When Ir4Sb3AsTe4 in Cm is calculated with DFT (PBEsol), the D_calc is 10.72 g cm⁻³, the mean nearest-neighbor separation is 2.581 Å, the a is 10.42 Å, the unit-cell edge length b is 8.051 Å, the unit cell dimension c is 8.159 Å and the cell angle beta (conventional cell) is 128.9 deg.
When In4B2As3Sb3 in P3m1 is calculated with r2SCAN meta-GGA (remark: doubtful: two programs disagree under PBEsol), the D_calc is 5.542 g cm⁻³.
When Hf3NbCN3 in Pm-3m is calculated with r2SCAN meta-GGA, the D_calc is 12.29 g cm⁻³, the mean nearest-neighbor separation is 2.259 Å, the a is 4.518 Å and the mean bond length between the Nb site and its 6 nearest neighbours is 2.259 Å.
We ran DFT (PBEsol) on hexagonal Co2Ge in P63/mmc and found that its D_calc is 9.506 g cm⁻³, its mean nearest-neighbor separation is 2.341 Å, its a is 3.947 Å, its unit cell dimension c is 4.932 Å and its mean first-shell distance ⟨R⟩ for the Co site is 2.534 Å. In experiments on it, the density is 8.91 g/cm³ (hexagonal) and a = 3.92, c = 5 Å (NiAs type).
We ran r2SCAN meta-GGA on RbLiZnO2 in P3m1 and found that its D_calc is 4.680 g cm⁻³, its mean nearest-neighbor separation is 2.148 Å, its a is 3.392 Å, its unit cell dimension c is 6.756 Å and its mean bond length between the Rb site and its 18 nearest neighbours is 3.171 Å.
When CuSc4C2S in P-6m2 is calculated with DFT (PBEsol), the D_calc is 4.101 g cm⁻³, the mean nearest-neighbor separation is 2.389 Å, the a is 3.383 Å, the unit cell dimension c is 12.23 Å and the mean bond length between the Cu site and its 12 nearest neighbours is 3.080 Å.
We ran r2SCAN meta-GGA on NaCO3 in R-3c and found that its D_calc is 2.207 g cm⁻³, its mean nearest-neighbor separation is 1.490 Å, its a is 4.986 Å, its unit cell dimension c is 17.40 Å and its mean bond length between the Na site and its 6 nearest neighbours is 2.383 Å.
We ran rVV10 on chromium thiobromide in Pmmn and found that its D_calc is 4.030 g cm⁻³, its mean nearest-neighbor separation is 2.452 Å, its a is 3.572 Å, its unit-cell edge length b is 4.772 Å, its unit cell dimension c is 7.927 Å and its mean bond length between the Cr site and its 6 nearest neighbours is 2.457 Å. Experiment gives it a density of 4.148 g/cm³ (single crystal, 100 K, X-ray density, single-crystal X-ray diffraction) and a = 3.513, b = 4.746, c = 7.917 Å (single crystal, 15 K, synchrotron single-crystal X-ray diffraction, on the paper's own axes).
We ran HSE06 hybrid DFT on BaFeSO in P21/m and found that its D_calc is 5.007 g cm⁻³, its mean nearest-neighbor separation is 2.305 Å, its a is 4.075 Å, its unit-cell edge length b is 6.224 Å, its unit cell dimension c is 6.630 Å and its cell angle beta (conventional cell) is 107.9 deg.
When Ca2La4Hf2ON in I4/mmm is calculated with r2SCAN meta-GGA, the D_calc is 6.670 g cm⁻³, the mean nearest-neighbor separation is 2.644 Å, the a is 7.342 Å, the unit cell dimension c is 9.448 Å and the mean bond length between the Hf site and its 12 nearest neighbours is 3.564 Å.
When Mg2PdAuAl in C2/c is calculated with r2SCAN meta-GGA, the D_calc is 6.985 g cm⁻³, the mean nearest-neighbor separation is 2.608 Å, the a is 8.907 Å, the unit-cell edge length b is 5.491 Å, the unit cell dimension c is 8.333 Å and the cell angle beta (conventional cell) is 117.8 deg.
When In4NP3 in Cm is calculated with r2SCAN meta-GGA, the D_calc is 5.139 g cm⁻³, the mean nearest-neighbor separation is 2.363 Å, the a is 13.32 Å, the unit-cell edge length b is 4.014 Å, the unit cell dimension c is 6.958 Å and the cell angle beta (conventional cell) is 100.5 deg.
We ran r2SCAN meta-GGA on MgPtZn in Amm2 and found that its D_calc is 10.40 g cm⁻³, its mean nearest-neighbor separation is 2.698 Å, its a is 4.457 Å, its unit-cell edge length b is 2.882 Å, its unit cell dimension c is 14.16 Å and its mean bond length between the Pt site and its 12 nearest neighbours is 2.777 Å.
We ran r2SCAN meta-GGA on TiHf2V in F-43m (remark: doubtful) and found that its D_calc is 9.709 g cm⁻³, its mean nearest-neighbor separation is 2.936 Å, its a is 6.781 Å and its mean bond length between the Hf site and its 8 nearest neighbours is 2.936 Å.
We ran DFT (PBEsol) on Co4Ni5 in I4/mmm and found that its D_calc is 9.409 g cm⁻³, its mean nearest-neighbor separation is 2.433 Å, its a is 7.333 Å, its unit cell dimension c is 3.473 Å and its mean bond length between the Ni site and its 12 nearest neighbours is 2.450 Å.
We ran r2SCAN meta-GGA on RbLiCdO2 in P3m1 and found that its D_calc is 5.071 g cm⁻³, its mean nearest-neighbor separation is 2.277 Å, its a is 3.538 Å, its unit cell dimension c is 7.153 Å and its mean bond length between the Rb site and its 9 nearest neighbours is 2.958 Å.
We ran r2SCAN meta-GGA on Mg4IrAuIn2 in P-6m2 and found that its D_calc is 7.427 g cm⁻³, its mean nearest-neighbor separation is 2.718 Å, its a is 4.643 Å, its unit cell dimension c is 8.576 Å and its mean bond length between the Au site and its 11 nearest neighbours is 2.953 Å.
We ran r2SCAN meta-GGA on Sc2Ti2O7 in C2/m and found that its D_calc is 3.409 g cm⁻³, its mean nearest-neighbor separation is 1.876 Å, its a is 6.374 Å, its unit-cell edge length b is 8.923 Å, its unit cell dimension c is 5.182 Å and its cell angle beta (conventional cell) is 100.3 deg.
When CsVOBr3Cl in P1 is calculated with r2SCAN+rVV10, the D_calc is 3.897 g cm⁻³, the mean nearest-neighbor separation is 2.312 Å, the unit-cell edge length b is 6.385 Å and the mean bond length between the Cs site and its 14 nearest neighbours is 3.745 Å.
We ran r2SCAN meta-GGA on In3AlBi4 in Pm and found that its D_calc is 6.796 g cm⁻³, its mean nearest-neighbor separation is 2.842 Å, its a is 7.733 Å, its unit-cell edge length b is 4.692 Å, its unit cell dimension c is 8.132 Å and its cell angle beta (conventional cell) is 90.01 deg.
When indium mononitride in P-6m2 is calculated with r2SCAN meta-GGA, the D_calc is 8.148 g cm⁻³, the mean nearest-neighbor separation is 2.365 Å, the a is 3.222 Å, the unit cell dimension c is 2.921 Å and the mean bond length between the In site and its 6 nearest neighbours is 2.365 Å. In the lab, InN (wurtzite, P63mc) shows a density of 6.916 g/cm³ (X-ray density).
We ran r2SCAN meta-GGA on HfPb2GeO8 in Pmmm and found that its D_calc is 8.770 g cm⁻³, its mean nearest-neighbor separation is 2.023 Å, its a is 3.213 Å, its unit-cell edge length b is 6.807 Å, its unit cell dimension c is 6.870 Å and its mean bond length between the Pb site and its 6 nearest neighbours is 2.159 Å.
When Na5LiTePo2 in Imm2 is calculated with r2SCAN meta-GGA, the D_calc is 3.812 g cm⁻³, the mean nearest-neighbor separation is 3.086 Å, the a is 5.164 Å, the unit-cell edge length b is 15.43 Å, the unit cell dimension c is 7.295 Å and the average nearest-neighbor distance around Na (CN = 4) is 3.176 Å.
We ran r2SCAN meta-GGA on CdIn2SeTe3 in P1 and found that its D_calc is 5.502 g cm⁻³, its mean nearest-neighbor separation is 2.714 Å, its a is 6.259 Å, its unit-cell edge length b is 6.283 Å, its unit cell dimension c is 7.560 Å and its average nearest-neighbor distance around In (CN = 4) is 2.766 Å.
We ran r2SCAN+D3(BJ) on beryllium monosulfide in P-3m1 and found that its D_calc is 2.188 g cm⁻³, its mean nearest-neighbor separation is 2.081 Å, its a is 3.458 Å, its unit cell dimension c is 6.018 Å and its shortest interatomic distance involving Be is 2.081 Å. Measurements on BeS (ZnS type, F-43m) find a density of 2.36 g/cm³.
We ran r2SCAN meta-GGA on KAg2RhF6 in R-3 and found that its D_calc is 5.051 g cm⁻³, its mean nearest-neighbor separation is 2.115 Å, its a is 6.153 Å, its unit cell dimension c is 14.19 Å and its mean bond length between the K site and its 6 nearest neighbours is 2.578 Å.
We ran r2SCAN meta-GGA on TiIn in Pmma and found that its D_calc is 7.049 g cm⁻³, its mean nearest-neighbor separation is 2.902 Å, its a is 4.905 Å, its unit-cell edge length b is 3.018 Å, its unit cell dimension c is 5.178 Å and its mean bond length between the In site and its 12 nearest neighbours is 3.014 Å.
When CoNiZn2 in P4/mmm is calculated with r2SCAN meta-GGA, the D_calc is 8.680 g cm⁻³, the mean nearest-neighbor separation is 2.497 Å, the a is 2.684 Å, the unit cell dimension c is 6.597 Å and the mean bond length between the Co site and its 12 nearest neighbours is 2.594 Å.
We ran r2SCAN meta-GGA on CaGaAlS4 in Cmcm and found that its D_calc is 2.760 g cm⁻³, its mean nearest-neighbor separation is 2.342 Å, its a is 7.548 Å, its unit-cell edge length b is 11.31 Å, its unit cell dimension c is 7.469 Å and its mean bond length between the Ga site and its 4 nearest neighbours is 2.293 Å.
We ran r2SCAN meta-GGA on Ca2ZnAsSb in Cmc21 and found that its D_calc is 4.354 g cm⁻³, its mean nearest-neighbor separation is 2.751 Å, its a is 4.323 Å, its unit-cell edge length b is 16.05 Å, its unit cell dimension c is 7.524 Å and its mean bond length between the Zn site and its 4 nearest neighbours is 2.682 Å.
We ran r2SCAN meta-GGA on potassium metatantalate in Cmmm and found that its D_calc is 6.660 g cm⁻³, its mean nearest-neighbor separation is 2.133 Å, its a is 5.832 Å, its unit-cell edge length b is 11.63 Å, its unit cell dimension c is 3.943 Å and its shortest interatomic distance involving Ta is 1.973 Å. Experiment gives KTaO3 (cubic perovskite, Pm-3m) a density of 7.012 g/cm³.
We ran r2SCAN meta-GGA on Nb5Mo in Cmmm and found that its D_calc is 8.838 g cm⁻³, its mean nearest-neighbor separation is 2.806 Å, its a is 4.615 Å, its unit-cell edge length b is 13.95 Å, its unit cell dimension c is 3.271 Å and its mean first-shell distance ⟨R⟩ for the Nb site is 2.941 Å.